Crystal  Space group  Case  Theory  Remark  Result  measured
AuCuFe2Bi2  P-4m2  -  MACE-MPA-0 (machine-learned potential)  doubtful: it relaxed to a cell whose proportions differ from the given one's by over 8%  formation energy 0.30 eV/atom  -
CuVS2  P-3m1  -  PBE  not the ground state  formation energy -0.55 eV/atom  -
orthorhombic TlSbI4  Cmmm  -  revPBE+D3(BJ)  without LO-TO splitting  highest zone-center phonon 149 cm-1  -
HfTiO4  I-4m2  -  CHGNet 0.3.0 (machine-learned potential)  -  volume 13.0 Å³/atom  -
monoclinic Ta5Nb  P2/m  uniaxially strained by +1.2% along [001]  PBEsol  -  longest distance from Ta to its first shell of neighbours 3.332 Å; mean transverse strain -0.415 %  -
Ba2SnPbO6  P4/mmm  -  LDA  -  calculated band gap 0.00 eV  -
hexagonal HfMoN2  P-6m2  under 10 GPa  r2SCAN  -  change in volume -3.005 %  -
monoclinic Sn2Ge2SSe3  Pm  under 1.5 GPa  rev-vdW-DF2  -  volume 23.9 Å³/atom  -
rhombohedral Ga4TeSe2S  R3m  +1.5% isotropic strain within the (0001) plane  PBE+D3(BJ)  -  lattice constant a 3.871 Å; lattice constant c 46.97 Å; density 4.874 g/cm³; mean distance to the nearest neighbour 2.478 Å; shortest distance from Ga to its first shell of neighbours 2.431 Å; longest distance from Ga to its first shell of neighbours 2.622 Å  -
GeSnSTe  P4/mmm  at 2 GPa  vdW-DF-C09  -  volume 25.4 Å³/atom  -
orthorhombic TaNbSi2  Immm  -  PET-OMat-S (machine-learned potential)  -  formation energy -0.26 eV/atom  -
orthorhombic Sn2PO4Cl  Ama2  -0.8% isotropic strain within the (001) plane  PBEsol  -  lattice constant a 12.97 Å; lattice constant b 8.821 Å; lattice constant c 4.778 Å; density 4.469 g/cm³; mean distance to the nearest neighbour 1.885 Å; shortest distance from O to its first shell of neighbours 1.537 Å  Sn2PO4Cl (Ama2): a = 13.52, b = 8.673, c = 4.74 Å (diffraction, on the paper's own axes)
rhombohedral Ti2CN  R-3m  uniaxially strained by -2.4% along [1-100]  GFN1-xTB (tight binding)  -  volume 9.4 Å³/atom  -
rhombohedral Al4NP3  R3m  -  r2SCAN  without LO-TO splitting  highest zone-center phonon 700 cm-1  -
SnSiCS  -  sheet  HSE06  doubtful  electron affinity 3.30 eV  -
Ag2InGaS4  I-4  at 2 GPa  PET-OMAD-S (machine-learned potential)  -  volume 21.8 Å³/atom  -
Rb3TaNb2O9  Cm  -  PBEsol  -  volume 13.3 Å³/atom  -
Hf2TiS3Se3  -  sheet  SCAN  -  electron affinity 5.40 eV  -
AlInSeTe2  -  sheet  RPBE  -  density of states within about 0.2 eV of the Fermi level 0.278 states/eV per atom  -
tetragonal Mg2CrO4  I4/mmm  -  PBE  -  volume 10.6 Å³/atom  -
cubic Mn6AlGaC2  Fm-3m  -  r2SCAN  -  density of states within about 0.2 eV of the Fermi level 0.644 states/eV per atom; spin polarisation near the Fermi level -15.79 %; largest spin moment on one atom 2.903 μB  -
orthorhombic zirconium disilicide (ZrSi2)  Cmcm  -  PBEsol  -  density of states within about 0.2 eV of the Fermi level 0.239 states/eV per atom  -
cubic LiAgSe  F-43m  -  MACE-MPA-0 (machine-learned potential)  -  bulk modulus 43 GPa  -
monoclinic Ga3P2As  Cm  chemically ordered, Cm  MACE-MPA-0 (machine-learned potential)  -  volume 21.7 Å³/atom  -